Simulation summary

(100)-oriented orthorhombic NiGe surface (space group Pnma), 5.4 Å film by GGA-PBEsol (remark: doubtful: it includes the strain energy of another functional's geometry) -> surface energy 1.85 J m⁻²
calcite-type FeBO₃ (space group R3̄c), Mg replacing Fe (Mg_Fe), 1 in 8 by GGA-PBE -> total magnetic moment per cell 4 μB, highest spin moment of any atom 3.728 μB
(010)-oriented CuCoV surface (space group Imm2), 7.0 Å film by r2SCAN+rVV10 -> work function 4.59 eV
AgInSn (space group P3m1), (11-20) surface, 3.5 Å film by PET-OMAD-S (machine-learned potential) -> surface energy 0.62 J m⁻²
CaCl₂ (space group R3̄m) by rev-vdW-DF2 -> V/N 27.4 Å³/atom [measured: CaCl2 (Pnnm): volume 28.09 Å³/atom (diffraction)]
ordered Si₀.₇₅Ge₂.₂₅N₄ (space group P1), Al replacing Ge (Al_Ge) (site 2 of 9), 1 in 9 by RPBE (remark: doubtful: the moment doesn't fit the electron count, so bands are partly filled on this k-mesh) -> total magnetic moment per cell 0.529 μB, highest spin moment of any atom 0.078 μB
B20 RhGe (space group P213), (001) surface, 7.3 Å film by GGA-PBE -> N(E) within ~0.2 eV of EF 0.643 states/eV per atom
(010)-oriented NiCoSi₂ surface (space group Pmc2₁), 11.5 Å film by r²SCAN -> work function 4.18 eV
YNbO4 (space group P2/c) by GGA-PBE -> electron effective mass 1.91 m_e
(010)-oriented ordered Sc₀.₂₅Al₀.₇₅N surface (space group Cm), 4.8 Å film by GGA-PBEsol -> surface energy 2.01 J m⁻²
Al₄GeO₈ (space group C2/m) by rigid-ion Morse (force field) (remark: without LO-TO splitting) -> maximum zone-center phonon frequency (no LO-TO splitting) 953 cm-1
NbWAl6 (space group Cmmm), neutral Al vacancy (site 3 of 3), 32-atom cell, from the pure elements by GGA-PBEsol -> E_form 0.74 eV